DFT results

wurtz-stannite Ag2CdS4Si, As_{S} center (site 1 of 3), 1 of 16 replaced | PBEsol (remark: doubtful: the moment doesn't fit the electron count, so bands are partly filled on this k-mesh) | M_tot per cell 0.864 Bohr magnetons | maximum atom-resolved spin moment 0.202 Bohr magnetons
Na3VBr6 (C2) | PET-OMat-S (machine-learned potential) | E_form -1.4 eV atom⁻¹
hexagonal CaHgSn (P63mc), (10-10) facet, film thickness 16.6 Å | r²SCAN | calculated bandgap 0.0 eV
orthorhombic BaF4Mg (Cmcm), (010) facet, film thickness 14.4 Å | HISS+SOC | calculated bandgap 9.7 eV [measured: bulk BaF4Mg (Cmc21): optical gap 9.5 eV (absorption onset from transmission and excitation spectra)]